First-principles data

Calculations on NaBe2(BO3)F2 (NBBF) (space group R32) with r2SCAN+rVV10 yield an atomic volume of 9.4 Å³ per atom. Experiment gives NaBe2(BO3)F2 (C2) a volume of 10.66 Å³/atom (diffraction).
Calculations on Tl2CoMnCl6 (space group P4/mmm) with r2SCAN+U+rVV10 fit to orders, Monte Carlo yield an antiferromagnetic ordering temperature T_N by total-energy mapping of 175 K.
With HSE06, we obtain for BKO8S2 (space group C2) a computed smallest direct gap of 7.74 eV, a ρ of 2.31 g cm⁻³ and an energy above the convex hull of competing phases of 54 meV per atom.
Calculations on HO4V2 (space group Pmc21) with r2SCAN+U yield a magnetic moment per atom of 0.43 μB/atom.
With r2SCAN, we obtain for KLi6AsSe2 (space group P4/nmm) an atomic volume of 18.4 Å³ per atom.
Calculations on AsCu3O8Zn (space group R-3m) with r2SCAN yield a highest magnetic moment on any atom of 0.97 μB, a magnetization of 0.00 T, an absolute value of the spin polarization at E_F of 0.0 % and an energy of the lowest non-ferromagnetic order relative to the ferromagnetic state of -18.6 meV per magnetic atom.
Calculations on rubidium cobalt oxide (RbCoO2) (space group R-3m) with PBE yield a formation energy per atom of -0.99 eV atom⁻¹.
Calculations on Bi2AuS3Cl (space group Cm) with HSE06 yield a computed E_gap of 1.61 eV.
With PBEsol, harmonic, we obtain for GeO6ThTi (space group Cm) (element: Th) a softest optical mode frequency at q = 0 in GGA-PBEsol (negative if unstable) of 118 cm^-1, an ω_max(Γ) (PBEsol, no NAC) of 751 cm^-1, a lowest cell-doubling zone-boundary phonon frequency from PBEsol (imaginary frequencies given as negative) of 49 cm^-1, a largest imaginary phonon frequency from PBEsol (shown as negative, 0 if none) of 0 cm^-1, a maximum lattice vibrational frequency at the PBEsol level of 763 cm^-1 and an average phonon frequency (PBEsol) of 364 cm^-1.
Calculations on rubidium sodium beryllium fluoride (RbNaBe2F6) (space group P-1) with r2SCAN yield a shear modulus μ of 10.1 GPa and a Young's modulus (Y) of 26.2 GPa.
Calculations on magnesium cadmium selenide (Mg3CdSe4) (space group Amm2) with r2SCAN+rVV10 yield an atomic volume of 27.8 Å³ per atom.
With r2SCAN, we obtain for copper oxide (Cu7O6) (space group R-3m) a formation energy per atom of -0.62 eV atom⁻¹.
Calculations on EuRh2B2 (space group I4/mmm) with PBE yield a magnetic moment per atom of 1.38 μB/atom.
With r2SCAN, we obtain for B6C5W8 (space group R-3m) a compression modulus of 367 GPa.
Calculations on LuHfN2Cl (space group P3m1) with HSE06 yield a computed E_gap of 3.11 eV.
Calculations on Cd2I2S (space group P3m1) with r2SCAN+D3 yield a computed smallest direct gap of 1.77 eV.
With r2SCAN+U, we obtain for sodium nickel oxide (Na3NiO4) (space group Pmn21) a magnetic moment per atom of 0.00 μB/atom.
With HSE06, we obtain for sodium tin selenide (Na2SnSe2) (space group P-3m1) a computed smallest direct gap of 1.87 eV, a ρ of 4.02 g cm⁻³ and an energy above the convex hull of competing phases of 124 meV per atom.
With r2SCAN+rVV10, we obtain for MgAl2Se4 (space group I-4) a computed E_gap of 3.34 eV.
With HSEsol, we obtain for cesium lithium zinc telluride (CsLiZnTe2) (space group I-4m2) an atomic volume of 30.4 Å³ per atom.
Calculations on VNiSb2 (space group P-3m1) with r2SCAN+rVV10 yield a magnetic moment per atom of 0.00 μB/atom.
With HSE06, we obtain for potassium barium bismuth phosphide (KBa4BiP2) (space group Cmcm) a computed E_gap of 0.60 eV.
With r2SCAN, we obtain for Ni2Al2Si3 (space group I4/mmm) a ρ of 4.26 g cm⁻³, an energy above the convex hull of competing phases of 46 meV per atom, an E_coh per atom of 4.73 eV atom⁻¹ and a D(E_F) of 0.23 per eV per atom.
Calculations on Ca2CoO4 (space group P21/c) with r2SCAN+U yield a highest magnetic moment on any atom of 2.94 μB, a magnetization of 0.00 T and an energy of the lowest non-ferromagnetic order relative to the ferromagnetic state of -13 meV per magnetic atom.